How well do first-principles methods describe C20H12N2O2 (P-1)?

Volume. In the lab it is 9.65 Å³/atom (diffraction). Calculations give 9.19 Å³/atom with r²SCAN+rVV10.